Calculated properties

compound	space group	system	method	remark	result	measured
D1a WNi4	-	-	GAM	-	formation energy per atom -0.01 eV atom⁻¹	-
AlSc6N7	#71	-	HSE12s	-	incompressibility 229 GPa	-
AlZnLa	#44	under biaxial strain of -2% in the (001) plane	r2SCAN+SOC	-	mean atomic volume 22.5 Å³ per atom	-
roquesite (copper indium sulfide)	-	-	PET-OMat-S (machine-learned potential)	-	mean atomic volume 21.7 Å³ per atom	volume = 21.22 Å³/atom (diffraction)
Pb2MgS2Se	#139	-	DFT (r2SCAN)	-	mean atomic volume 24.9 Å³ per atom	-
LaTaNi2Ge2	P-3m1	-	HSEsol+SOC	-	calculated band-gap energy 0.00 eV	-
Cd2Pb4Se5Te	#164	-	r2SCAN+SOC	-	calculated direct gap Eg,dir 0.307 eV	-
MoBa3O6	#12	under biaxial strain of +1% in the (010) plane	r2SCAN+D3(BJ)	-	strain energy 1.713 meV per atom; average in-plane normal stress (+ tensile, − compressive) 1.617 GPa	-
BaSrCu4O4	I-4m2	-	PET-OMAD-S (machine-learned potential)	-	Hill-averaged shear modulus GH 24.50 GPa; modulus of elasticity (Hill average) 66.30 GPa; highest Gamma-point phonon wavenumber of the calculated cell 596.2 cm⁻¹; energy relative to the composition-weighted average of BaCu2O2 and SrCu2O2 in their I41/amd forms 7.660 meV per atom; isotropic Poisson ratio (VRH) 0.353; longitudinal sound velocity vl (polycrystalline) 4.270 km/s	-
InHg2AgS4	#121	-	PET-MAD-S 1.6 (machine-learned potential)	-	incompressibility 54 GPa	-
PbSi6C7	#119	-	DFT-PBEsol	-	electron effective mass m* 0.33 mₑ	-
Ti3SO5	#157	-	HSE06+D3	-	calculated direct gap Eg,dir 3.530 eV	-
Pd5Fe	#189	-	rSCAN	-	net spin moment 0.82 μB per atom	-
NiZrSb	#186	-	PET-OMat-S (machine-learned potential)	-	formation energy per atom -0.62 eV atom⁻¹	-
orthorhombic perovskite GaYO3	-	-	MACE-MPA-0+D3(BJ) (machine-learned potential)	-	formation energy per atom -2.96 eV atom⁻¹	-
Ta4GeSiN2	P-6m2	-	DFT-PBEsol	-	N(E) within ~0.2 eV of EF 0.421 states/eV per atom; Hill-averaged shear modulus GH 82.86 GPa; modulus of elasticity (Hill average) 222.7 GPa; C11 288.5 GPa; C12 203.3 GPa; C13 204.5 GPa	-
V2O	P-3m1	on the lattice of Ti2O	DFT-PBEsol	without LO-TO splitting	highest phonon wavenumber at q = 0 (without LO–TO splitting) 390 cm⁻¹	-
GaRuZr	#189	-	hybrid DFT (HSE06)	-	mean atomic volume 16.3 Å³ per atom	-
Mg6ZnCd3	Cm	-	rev-vdW-DF2	-	N(E) within ~0.4 eV of EF 0.334 states/eV per atom	-
Ga3InTe3Se	#156	(0001) plane strained biaxially by +1.5%, remaining dimensions unchanged	r2SCAN+D3(BJ)	-	lowest zone-centre optic mode frequency (negative when imaginary) 15.37 cm⁻¹	-
cubic double perovskite strontium aluminum tantalate	-	uniaxially strained by +2.4% along [001], zero transverse strain	hybrid DFT (HSE06)	-	calculated band-gap energy 5.16 eV	-
ordered Ge1.5Sn1.5C	#8	-	DFT (r2SCAN)	-	lowest zone-centre optic mode frequency (negative when imaginary) 43.88 cm⁻¹	-
BaAsPN4	Cc	-	EV93	-	electron effective mass m* 0.69 mₑ	-
Al5Ni2IrRu2	#99	uniaxially strained by +3% along [100]	hybrid DFT (HSE06)	-	calculated band-gap energy 0.00 eV	-
Al3CuBa	#107	-	PET-OMat-S (machine-learned potential)	-	formation energy per atom -0.22 eV atom⁻¹	-
barium metatantalate (BaTa2O6)	#162	-	BLYP	-	formation energy per atom -3.37 eV atom⁻¹	-
Mg3BaO4	#65	-	DFT-PBEsol	-	electron effective mass m* 0.29 mₑ	-
AgMnSc2C	#123	-	DFT (LDA)	-	net spin moment 0.00 μB per atom	-
delafossite YCuO2	R-3m	+1% biaxial strain in the (11-20) plane	vdW-DF3-opt1	-	mean atomic volume 15.3 Å³ per atom	-
Ti3S2Se3Te	P3m1	+5.4% shear strain between [11-20] and [1-100]	r2SCAN+rVV10	without LO-TO splitting	highest phonon wavenumber at q = 0 (without LO–TO splitting) 358 cm⁻¹	-
In2OsTi	#216	-	SevenNet-l3i5 (machine-learned potential)	-	lowest zone-centre optic mode frequency (negative when imaginary) -46.37 cm⁻¹	-
NbTiVSi6	Fmm2	-	PET-OMAD-S (machine-learned potential)	-	Hill-averaged shear modulus GH 72.68 GPa; modulus of elasticity (Hill average) 188.3 GPa; isotropic Poisson ratio (VRH) 0.295; longitudinal sound velocity vl (polycrystalline) 7.172 km/s; S-wave velocity of the polycrystalline material 3.865 km/s; Debye temperature from elastic wave velocities 537.3 K	-